formula  symmetry  theory  V/N [Å³/atom]  measured
Cs4GaI5  I4  PET-MAD-S 1.6 (machine-learned potential)  54  -
AgI  #225  vdW-DF3-opt2  28  AgI (P6mm): volume = 34.45 Å³/atom (diffraction)